First-principles data

Formula & Symmetry & System & Method & Remark & Result & experiment \\
\hline
cubic Mg1 O4 Ti2 & Fd-3m, No. 227 & +1.2% uniaxial strain along [111] & r2SCAN & - & lattice constant a 8.474 Å; density 4.019 g/cm³; mean distance to the nearest neighbour 1.982 Å; shortest distance from Ti to its first shell of neighbours 2.050 Å; longest distance from Ti to its first shell of neighbours 2.053 Å; mean transverse strain -0.402 % & unstrained Mg1 O4 Ti2 (spinel, Fd-3m): a = 8.474 Å (normal spinel), density = 4.05 g/cm³ (pycnometry) \\
trigonal Hf1 Mo2 Se8 & P-3m1, No. 164 & - & rVV10 & - & energy of formation -0.2 eV/atom & - \\
orthorhombic Fe3 Zn1 & Immm, No. 71 & - & RPA@PBEsol & doubtful: it includes the strain energy of another functional's geometry & energy of formation 0.0 eV/atom & - \\
trigonal C1 Cu1 S2 Ta2 & P3m1, No. 156 & - & PBEsol & - & elastic constant C33 324.0 GPa; elastic constant C44 70.97 GPa; Poisson's ratio (Hill average) 0.302; longitudinal speed of sound in a polycrystal 5.424 km/s; transverse speed of sound in a polycrystal 2.887 km/s; elastic Debye temperature 396.4 K & - \\
triclinic Cd2 Pb2 Se5 Sn1 & P-1, No. 2 & at 1 GPa & r2SCAN & - & volume 26 Å³/atom & - \\
SrAl2PtO6 & R-3 & - & MACE-MPA-0 (machine-learned potential) & - & elastic constant C44 23.72 GPa; Poisson's ratio (Hill average) 0.303; longitudinal speed of sound in a polycrystal 5.795 km/s; transverse speed of sound in a polycrystal 3.081 km/s; elastic Debye temperature 432.3 K & - \\
tetragonal Co1 Cu4 Ni5 & P4/mmm, No. 123 & -0.8% uniaxial strain along [100] & r2SCAN & doubtful: the average over energy may be far from the value at the Fermi level itself, and can even change the other way & density of states within about 0.2 eV of the Fermi level 0.884 states/eV per atom & - \\
trigonal Hg4 Pb1 S5 & P3m1, No. 156 & - & HSE06 & - & theoretical band gap 0.5 eV & - \\
rhombohedral Bi1 Cu1 Rb5 Sb1 & R3m, No. 160 & - & ωB97X & - & theoretical band gap 4.5 eV & - \\
BaAl2O4 & P6322 & -2.4% biaxial strain in the (0001) plane & optPBE-vdW & - & volume 15 Å³/atom & unstrained BaAl2O4 (P6322): volume = 14.82 Å³/atom (diffraction) \\
orthorhombic Al2 C2 Ta1 & Immm, No. 71 & at 1.5 GPa & WC & - & density of states within about 0.2 eV of the Fermi level 0.420 states/eV per atom & - \\
hexagonal Bi3 Co1 Cu1 & P6$_{3}$mc, No. 186 & - & SCAN+rVV10 & - & density of states within about 0.2 eV of the Fermi level 0.764 states/eV per atom & - \\
rhombohedral Al2 S1 Se1 & R3m, No. 160 & - & PET-OMat-S+D3(BJ) (machine-learned potential) & - & elastic constant C44 9.11 GPa; Poisson's ratio (Hill average) 0.247 & - \\
hexagonal Au1 Pd5 Sn3 & P6$_{3}$/mcm, No. 193 & - & r²SCAN+SOC & - & volume 17 Å³/atom & - \\
tetragonal Fe1 Mn1 Ni9 Pt1 & P4mm, No. 99 & - & SevenNet-l3i5 (machine-learned potential) & - & shear modulus (Hill average) 77.63 GPa; Young's modulus (Hill average) 206.1 GPa; elastic constant C11 262.1 GPa; elastic constant C12 171.8 GPa; elastic constant C13 165.6 GPa; elastic constant C33 263.9 GPa & - \\
trigonal Cs1 F6 Mn1 V1 & P312, No. 149 & - & rev-vdW-DF2+U & - & largest spin moment on one atom 4.684 μB & - \\
monoclinic Ge2 Rb2 Se5 & P2$_{1}$/c, No. 14 & - & r2SCAN & doubtful & hole mass (harmonic mean over directions) 7.131 m_e & - \\
tetragonal Pt4 W1 & I4/m, No. 87 & - & rSCAN & doubtful: it includes the strain energy of another functional's geometry & energy of formation -0.3 eV/atom & - \\
monoclinic Hf1 Se4 W1 & P2/m, No. 10 & +2.25% biaxial strain in the (001) plane & r2SCAN & - & theoretical band gap 0.0 eV & - \\
orthorhombic Br1 F3 Ge1 & Cmc2$_{1}$, No. 36 & at 3 GPa & optB88-vdW & - & mean electron mass 0.50 m_e & - \\
tetragonal In5 Zn1 Zr4 & P4/mmm, No. 123 & - & HSE06 & - & density of states within about 0.2 eV of the Fermi level 0.471 states/eV per atom & - \\
tetragonal Cd1 Hg3 Te4 & I-42m, No. 121 & +2% biaxial strain in the (100) plane & vdW-DF3-opt1 & - & volume 36 Å³/atom & - \\
MnNi2Al3 & P4/mmm & - & r2SCAN & not the ground state; doubtful; without LO-TO splitting & top optical phonon 354 cm-1 & - \\
monoclinic Co2 Nb3 Si4 Ta1 & C2, No. 5 & - & HSE06 & - & energy of formation -0.7 eV/atom & - \\